DFT results

Formula & Symmetry & System & Theory & Remark & Vacuum work function [eV] & lab value \\
\hline
(11$\bar{2}$0) Co$_2$Cu surface & P$\bar{3}$m1 & 4.9 Å thick layer & PBEsol & - & 4.48 & - \\
(0 0 1) Cu$_2$MnSn surface & Cmcm & 8.6 Å thick layer & PBEsol & - & 4.39 & - \\
(1 0 0) tetragonal CsO$_2$ surface & I4/mmm & 8.9 Å thick layer & r²SCAN & - & 3.71 & - \\
MoReS$_4$ & Pmma & nanosheet, 2-layer stack & optB88-vdW & - & 4.60 & - \\
CuNi$_2$I$_6$ & C2/m & nanosheet, 2-layer stack & r2SCAN+rVV10 & not the ground state & 5.66 & - \\
VSe$_2$ & P$\bar{3}$m1 & nanosheet, 3-layer stack & r2SCAN+D3(BJ) & - & 5.17 & VSe2 (P-3m1): work function = 5 eV (film, 1 layer, 300 K, synchrotron photoemission) \\
(0 0 1) AuNiSn surface & I4/mmm & 12.5 Å thick layer & r²SCAN & - & 4.51 & - \\
(11$\bar{2}$0) CoAuTl$_2$Al$_2$ surface & R$\bar{3}$m & 4.2 Å thick layer & r²SCAN & - & 4.30 & - \\
TiSb2 & I4/mcm & (101) surface, 10.8 Å film & PBEsol & - & 4.26 & - \\
(11$\bar{2}$0) TiMoN$_2$ surface & P$\bar{6}$m2 & 5.7 Å thick layer & PBE & - & 3.99 & - \\
(0 1 0) PdPt$_2$Co$_3$O$_6$ surface & C2/m & 4.2 Å thick layer & LDA & - & 4.71 & - \\
VReSi4 (vanadium rhenium silicide) & - & (100) film, film thickness ca. 8 Å, Miller indices {001} in the underlying tetragonal lattice, Sn substitution at the outermost Si positions & PBEsol & - & 4.77 & - \\
(1 0 1) EuCo$_2$Si$_2$ surface & I4/mmm & 7.3 Å thick layer & PBE & - & 4.48 & - \\
TaPbSe2 & P-6m2 & (11-20) surface, 3.5 Å film & r²SCAN & - & 4.52 & - \\
(1 1 0) Pt$_3$Cu surface & Pmmm & 9.0 Å thick layer & WC & - & 5.70 & - \\
(1 1 0) Cu surface & - & 6.3 Å thick layer & PBE & - & 4.22 & work function = 4.5 eV (single crystal, (110) face, angle-resolved photoemission) \\
(11$\bar{2}$0) LaCu$_2$ surface & P6/mmm & 10.7 Å thick layer & PBEsol & - & 3.45 & - \\
(10$\bar{1}$0) Hf$_2$TiC$_3$ surface & P$\bar{3}$m1 & 5.5 Å thick layer & PBEsol & - & 3.79 & - \\
(0 1 0) AuCuSn$_2$ surface & Pnnm & 7.2 Å thick layer & WC & - & 4.22 & - \\
Hf$_3$S$_2$Se$_2$Te$_2$ & C2/m & nanosheet, number of layers: 1 & rev-vdW-DF2 & - & 5.05 & - \\
Cs & P63/mmc & (0001) surface, 4.4 Å film & LDA & - & 2.63 & Cs (bcc, Im-3m): work function = 2.14 eV (polycrystal, photoelectric) \\
Ti2WSi6 & - & (100) film, about 8 Å thick ({001} on the underlying tetragonal axes), with Al for the outermost Si & PBEsol & - & 3.40 & - \\
(1 0 0) bct In surface & - & 16.8 Å thick layer & PBEsol & - & 3.91 & In (tetragonal, I4/mmm): work function = 4.12 eV \\
(1 0 0) La$_4$BiSb surface & I4mm & 9.4 Å thick layer & r²SCAN & - & 2.84 & - \\
CoTe2 & Pa-3 & (110) surface, 6.7 Å film & r²SCAN & - & 4.83 & - \\
(1 0 0) TiGeSi surface & Fdd2 & 3.7 Å thick layer & PBEsol & - & 3.98 & - \\
ZrN & - & (10$\bar{1}$0) thin film, ~8 Å thick, outermost Zr replaced by Hf & PBEsol & - & 3.73 & - \\
(1 1 1) antifluorite Ir$_2$P surface & - & 6.5 Å thick layer & r2SCAN+rVV10 & - & 4.99 & - \\
Ir$_2$Ni & - & (0001) thin film, ~13 Å thick ({111} of the parent cubic lattice), outermost Ir replaced by Rh & PBE & - & 5.20 & - \\
(0001) Co$_2$Ni surface & P$\bar{3}$m1 & 18.0 Å thick layer & PBEsol & - & 5.28 & - \\
(0 1 0) YScIn$_2$N$_4$ surface & Cm & 5.0 Å thick layer & PBEsol & - & 4.09 & - \\
MoNiSi & - & (110) thin film, slab thickness of about 10 Å, indexed in the ordered cell, Mo atoms nearest the surface replaced with Nb & r²SCAN & doubtful & 4.50 & - \\